DFT results

BaY2O2 (I4/mmm) by r2SCAN → atomic volume 29.2 Å3/atom
Ag3 As2 Cs3 (R$\bar{3}$m, no. 166) by HSE06 → atomic volume 34.0 Å3/atom
Al1 Ga1 P2 Se4 Te4 (P1, no. 1) by PBEsol → atomic volume 28.2 Å3/atom
Ba2 Bi2 In2 P1 (C2/m, no. 12) by PET-OMAD-S (machine-learned potential) → atomic volume 32.1 Å3/atom
Er1 Tl1 (Pm$\bar{3}$m, no. 221) by PBEsol → atomic volume 26.6 Å3/atom [observed: volume = 25.41 Å³/atom (diffraction)]
Ag2 Ge1 Mg1 S4 (I$\bar{4}$, no. 82) by HSE06 → atomic volume 22.6 Å3/atom
Al2 Ni1 Ru1 (P4/mmm, no. 123) by r2SCAN → atomic volume 12.5 Å3/atom
BaNaSeF (P4/nmm) by PBEsol → atomic volume 23.6 Å3/atom
As3 Ca2 Li8 P1 (Pm, no. 6) by r2SCAN → atomic volume 17.5 Å3/atom
Zr3S2Te3Se (P1) by rev-vdW-DF2 → atomic volume 27.2 Å3/atom
Sr2Ni2Sn2N (C2/m) by r2SCAN+rVV10 → atomic volume 21.1 Å3/atom
Cs2 O4 Rb1 Tc1 (I$\bar{4}$2m, no. 121) by PBEsol → atomic volume 23.1 Å3/atom
Ge8 Sc1 Y3 (C222, no. 21) by PBEsol → atomic volume 20.7 Å3/atom
Al5 Co4 Cu1 (P4/mmm, no. 123) by PBEsol → atomic volume 11.6 Å3/atom
KTlS (P21/m) by PBEsol → atomic volume 30.6 Å3/atom
CuIn2AsTe2 (I-4m2) by PET-OMat-S (machine-learned potential) → atomic volume 30.6 Å3/atom
Ag1 Ba1 O6 Sb1 Sr1 (I$\bar{4}$, no. 82) by HSE06 → atomic volume 13.9 Å3/atom
Al8 Mo1 Ni1 Ta1 Ti1 (P3m1, no. 156) by EAM (force field) (remark: doubtful: it relaxed to a cell whose proportions differ from the given one's by over 8%) → atomic volume 16.4 Å3/atom
Cs5 F2 H4 K1 (C2/m, no. 12) by r2SCAN → atomic volume 28.8 Å3/atom
Ga2 Nb3 Ta1 (Amm2, no. 38) by PBEsol → atomic volume 16.7 Å3/atom
Ta$_6$Co$_7$ mu phase by r2SCAN → atomic volume 13.4 Å3/atom
Ga1 Rh1 Ru1 Zr1 (F$\bar{4}$3m, no. 216) by PBEsol → atomic volume 15.1 Å3/atom
In1 La1 Sr1 (P6$_3$/mmc, no. 194) by r2SCAN+SOC → atomic volume 34.7 Å3/atom
Ge5 Si3 (Amm2, no. 38) by PET-MAD-S 1.6 (machine-learned potential) → atomic volume 23.0 Å3/atom